{"compound": "rock salt lutetium bismuthide", "method": "r2SCAN meta-GGA", "mean atomic volume [Å³ per atom]": 30}
{"compound": "ReBa₂NaO₆", "space_group": "#225", "method": "WC", "mean atomic volume [Å³ per atom]": 14, "experiment": "volume 14.18 Å³/atom (diffraction)"}
{"compound": "4H-SiC", "space_group": "P63mc", "method": "MACE-MPA-0 (machine-learned potential)", "mean atomic volume [Å³ per atom]": 11, "experiment": "SiC (27-layer polytype, R3m): volume 10.34 Å³/atom (diffraction)"}
{"compound": "cesium platinum iodide", "space_group": "#225", "method": "r2SCAN meta-GGA", "mean atomic volume [Å³ per atom]": 43, "experiment": "volume 38.59 Å³/atom (diffraction)"}